Simulation summary

SrFeO₆I (P312), (112̄0) surface, 10.4 Å thick film
functional: r2SCAN+rVV10
remark: not the ground state
largest spin moment on one atom: 3.001 μB

KRb₂MoSe₄ (I4̄2m)
functional: r²SCAN
largest spin moment on one atom: 0.848 μB

MnSb₄Se₇ (C2/m)
functional: LDA
remark: not the ground state; doubtful: the moment doesn't fit the electron count, so bands are partly filled on this k-mesh
largest spin moment on one atom: 4.052 μB

TbSeO₃Cl (Pnma)
functional: HISS
largest spin moment on one atom: 5.885 μB

Tl₂InTiCl₆ (R3̄), substitutional platinum impurity at the titanium site (Pt_{Ti}), substituted fraction x = 1/4
functional: r²SCAN
largest spin moment on one atom: 0.823 μB

Cs₂LiFeCl₆, (110)-oriented film, thickness ≈ 14 Å
functional: HSE06
remark: not the ground state
largest spin moment on one atom: 4.165 μB

α-NiMoO₄ (C2/m)
functional: LDA
largest spin moment on one atom: 1.444 μB
observed: ordered moment = 1.45 μB (for Ni, 1.5 K, neutron powder diffraction)

LaFeF₆ (Fm3̄m)
functional: HSE12
largest spin moment on one atom: 4.418 μB

MgNi4O8 (R-3m)
functional: vdW-DF2
remark: not the ground state
largest spin moment on one atom: 1.560 μB

VAlO₃ (P2₁/m), (100) surface, 14.7 Å thick film
functional: r²SCAN
remark: not the ground state
largest spin moment on one atom: 1.698 μB

Rb₄IrO₄ (I4/m), (100) surface, 16.3 Å thick film
functional: LDA
remark: not the ground state
largest spin moment on one atom: 1.535 μB

MnCd₁₅As₃₂ (I222)
functional: r²SCAN
largest spin moment on one atom: 4.481 μB

Cu2BiO4 (I41/a)
functional: HSE03
largest spin moment on one atom: 0.480 μB

InMnF₃ (C2/m), (100) surface, 21.6 Å thick film
functional: HISS
remark: not the ground state
largest spin moment on one atom: 4.416 μB

BaSrAg2Te2F2 (P4mm), Bi substituting for Te (site 2 of 2), 1 in 8
functional: Hartree-Fock
largest spin moment on one atom: 0.414 μB

Ti₄Pt₄Ge₃Si (Cm), neutral antisite platinum on the germanium sublattice (Pt_{Ge}) (site 1 of 3), 36 atoms/cell
functional: r²SCAN
largest spin moment on one atom: 0.251 μB

MnFe₂F₈ (I4̄2m), (101) surface, 8.7 Å thick film
functional: LDA+U
remark: not the ground state
largest spin moment on one atom: 4.580 μB

Ca₂MnI₆ (R3̄)
functional: optB88-vdW
largest spin moment on one atom: 4.585 μB

Rb2LiCrBr6 (P-3m1), (10-10) surface, 18.9 Å film
functional: HSE06
largest spin moment on one atom: 3.029 μB

TlCrVI6 (P312), (11-20) surface, 3.5 Å film
functional: LDA+U+SOC
largest spin moment on one atom: 3.765 μB
largest orbital moment on one atom, in size: 0.070 μB

Na₃MoCl₆ (P3̄1c), substitutional niobium impurity at the molybdenum site (Nb_{Mo}), substituted fraction x = 1/4
functional: HSE06
remark: doubtful
largest spin moment on one atom: 2.552 μB

FeNi₃S₄ (P4̄3m)
functional: HSE06
remark: doubtful
largest spin moment on one atom: 3.147 μB

Ac₂CoCuO₆ (C2/m), neutral vacant cobalt site (Va_{Co}), 40 atoms/cell
functional: HSE06
largest spin moment on one atom: 1.288 μB

KNiRhCl₆ (P312)
functional: r²SCAN
largest spin moment on one atom: 1.586 μB